AgCu8 (space group P-31m) by PET-OMat-S (machine-learned potential) -> modulus of rigidity (Hill average) 40.07 GPa, Hill Young's modulus EH 109.2 GPa, ΔE (vs. I4/mmm phase) 9.69 meV per atom, ν_VRH 0.363, longitudinal sound velocity vl (polycrystalline) 4.522 km s⁻¹, transverse sound velocity vt of the polycrystalline aggregate 2.099 km s⁻¹
Co2Pt3 (space group C2/m) by EAM (force field) -> modulus of rigidity (Hill average) 70.98 GPa, Hill Young's modulus EH 195.1 GPa, ν_VRH 0.374, longitudinal sound velocity vl (polycrystalline) 4.489 km s⁻¹, transverse sound velocity vt of the polycrystalline aggregate 2.012 km s⁻¹, θD from the mean sound velocity 285.1 K
Cu2HgSe4Si (space group I-42m) by MACE-MPA-0 (machine-learned potential) -> modulus of rigidity (Hill average) 20.44 GPa, Hill Young's modulus EH 54.77 GPa, elastic stiffness coefficient c11 75.91 GPa, elastic stiffness coefficient c12 52.41 GPa, elastic stiffness coefficient c13 47.87 GPa, elastic stiffness coefficient c33 67.16 GPa
AgGa2LiSe4 (space group I-4) by MACE-MPA-0 (machine-learned potential) -> modulus of rigidity (Hill average) 16.56 GPa, Hill Young's modulus EH 43.39 GPa, elastic stiffness coefficient c11 52.86 GPa, elastic stiffness coefficient c12 29.04 GPa, elastic stiffness coefficient c13 32.32 GPa, elastic stiffness coefficient c33 49.94 GPa
HfZrTa6Ge4 (space group Amm2) by PET-OMat-S (machine-learned potential) -> modulus of rigidity (Hill average) 42.62 GPa, Hill Young's modulus EH 117.8 GPa, ν_VRH 0.382, longitudinal sound velocity vl (polycrystalline) 4.195 km s⁻¹, transverse sound velocity vt of the polycrystalline aggregate 1.832 km s⁻¹, θD from the mean sound velocity 235.3 K
Cu3Mg4Pt (space group P4/mmm) by SevenNet-0 (machine-learned potential) -> modulus of rigidity (Hill average) 19.32 GPa, Hill Young's modulus EH 53.73 GPa, elastic stiffness coefficient c11 124.9 GPa, elastic stiffness coefficient c12 39.14 GPa, elastic stiffness coefficient c13 79.93 GPa, elastic stiffness coefficient c33 88.36 GPa
Pt3Zr2 (space group Cmcm) by PET-MAD-S 1.6 (machine-learned potential) -> modulus of rigidity (Hill average) 50.90 GPa, Hill Young's modulus EH 135.4 GPa, ν_VRH 0.330, longitudinal sound velocity vl (polycrystalline) 3.773 km s⁻¹, transverse sound velocity vt of the polycrystalline aggregate 1.900 km s⁻¹, θD from the mean sound velocity 241.7 K
AlC2GeMo4 (space group P-6m2) by PET-OMat-S (machine-learned potential) -> modulus of rigidity (Hill average) 81.88 GPa, Hill Young's modulus EH 215.3 GPa, elastic stiffness coefficient c11 283.4 GPa, elastic stiffness coefficient c12 117.9 GPa, elastic stiffness coefficient c13 168.7 GPa, elastic stiffness coefficient c33 275.6 GPa
PbS (space group I4/mmm) by rev-vdW-DF2 -> modulus of rigidity (Hill average) 31.69 GPa, Hill Young's modulus EH 80.17 GPa [expt.: PbS (Fm-3m): shear modulus 31.9 GPa (295 K, Voigt-Reuss-Hill average of measured elastic constants); PbS (rock salt, Fm-3m): Young's modulus 70.2 GPa (ultrasonic sound velocity)]
Pd3Sb2Sn3 (space group R-3m) by PET-OMAD-S (machine-learned potential) -> modulus of rigidity (Hill average) 14.83 GPa, Hill Young's modulus EH 41.97 GPa, elastic stiffness coefficient c11 88.30 GPa, elastic stiffness coefficient c12 69.45 GPa, elastic stiffness coefficient c13 92.44 GPa, elastic stiffness coefficient c33 140.6 GPa
rutile SnO2 (space group P42/mnm) by rigid-ion Morse (force field) -> modulus of rigidity (Hill average) 116.7 GPa, Hill Young's modulus EH 296.1 GPa, ΔE (vs. Pbca phase) -60.45 meV per atom, ν_VRH 0.269, longitudinal sound velocity vl (polycrystalline) 7.277 km s⁻¹, transverse sound velocity vt of the polycrystalline aggregate 4.091 km s⁻¹ [expt.: shear modulus 101.67 GPa (rutile, 298 K, Hill average from single-crystal constants, ultrasonic pulse), Young's modulus 263 GPa (298 K), Poisson's ratio 0.29 (298 K), longitudinal speed of sound 7.046 km/s (single crystal, Voigt-Reuss-Hill average of ultrasonic elastic constants), transverse speed of sound 3.84 km/s (rutile)]
Cu2Sb4Sr3Zn2 (space group P-3m1) by MACE-MPA-0 (machine-learned potential) -> modulus of rigidity (Hill average) 22.60 GPa, Hill Young's modulus EH 57.71 GPa, elastic stiffness coefficient c11 95.16 GPa, elastic stiffness coefficient c12 32.97 GPa, elastic stiffness coefficient c13 26.08 GPa, elastic stiffness coefficient c33 49.58 GPa
Ag2Co3Cu2 (space group Cm) by MACE-MPA-0 (machine-learned potential) -> modulus of rigidity (Hill average) 39.60 GPa, Hill Young's modulus EH 107.6 GPa, ν_VRH 0.358, longitudinal sound velocity vl (polycrystalline) 4.427 km s⁻¹, transverse sound velocity vt of the polycrystalline aggregate 2.079 km s⁻¹, θD from the mean sound velocity 292.9 K
MgSiAsP (space group C2), C2 order by SevenNet-0 (machine-learned potential) -> modulus of rigidity (Hill average) 21.89 GPa, Hill Young's modulus EH 58.98 GPa, maximum zone-centre vibrational frequency of the computational cell 428.6 1/cm, relative energy E_rel (reference: I212121 ordering) 3.013 meV per atom, ν_VRH 0.347, longitudinal sound velocity vl (polycrystalline) 5.673 km s⁻¹
Al2BaIn2SrTe8 (space group P422) by DFT-PBEsol -> modulus of rigidity (Hill average) 13.76 GPa, Hill Young's modulus EH 34.69 GPa, elastic stiffness coefficient c11 38.63 GPa, elastic stiffness coefficient c12 15.73 GPa, elastic stiffness coefficient c13 13.39 GPa
Ca2SrTe3 (space group C2/c) by MACE-MPA-0 (machine-learned potential) -> modulus of rigidity (Hill average) 22.57 GPa, Hill Young's modulus EH 55.30 GPa, maximum zone-centre vibrational frequency of the computational cell 186.7 1/cm, relative energy E_rel (reference: Immm ordering) -0.346 meV per atom, ν_VRH 0.225, longitudinal sound velocity vl (polycrystalline) 3.797 km s⁻¹